compound  symmetry  theory  volume [Å³/atom]  experiment
PdCuSb2  P-3m1  r2SCAN+rVV10  20  -
MgIrAs2Se6  C2/m  r2SCAN+rVV10  24  -
LaGeNbSe5  P-1  r2SCAN+rVV10  26  -
Cs5InTe4  I-42m  r2SCAN+rVV10  77  -
InMo3N5  Cm  DFT (r2SCAN)  11  -
PdPt2Au  P4/nmm  DFT (r2SCAN)  16  -
Rh2Al2Bi  Pmma  r2SCAN+rVV10  17  -
Cu5NiSc6O13  P-6m2  r2SCAN+U  12  -
Zn2TiMoN4  P63mc  DFT (r2SCAN)  11  -
HfSn  P2_13  DFT-PBEsol  22  volume = 21.88 Å³/atom (diffraction)
Fe2Co2B  Pmmn  DFT (r2SCAN)  10  -
ThCoSn  P4/nmm  DFT (r2SCAN)  23  -
Cu3HgMnSbO6  C2  r2SCAN+U  14  -
Fe3Co4B3  P6_3mc  DFT (r2SCAN)  9  -
AuGaTiS4  P21/c  r2SCAN+rVV10  21  -
ScTi4Mn2  R-3m  DFT (r2SCAN)  17  -
MgScCl4  P3m1  r2SCAN+rVV10  22  -
Li5Ni4N4  P-6m2  DFT (r2SCAN)  13  -
TiTaCr  C2/c  DFT (r2SCAN)  16  -
In2WN4  Pnma  DFT (r2SCAN)  14  -
YInW2N6  Pmc21  r2SCAN+rVV10  12  -
CdGa2O2  P2_1/c  DFT (r2SCAN)  16  -
Ti3CdC2  R-3m  DFT (r2SCAN)  13  -
NiAlTaO4(O2)  P2_1  r2SCAN+U  10  -
GeNbO4  Pc  DFT (r2SCAN)  12  -
Li8NbSe6  R-3  DFT (r2SCAN)  19  -
SrV2O4  I4_1/amd  r2SCAN+U  13  -
LiSbS2  P-3m1  r2SCAN+rVV10  20  -
Ni2In2O5  C2/m  r2SCAN+U  12  -
InW2N5  P-3  DFT (r2SCAN)  16  -
Ba3O2(O2)  P63/mmc  DFT (r2SCAN)  23  -
BaSb2Te4  R-3m  HSEsol  34  -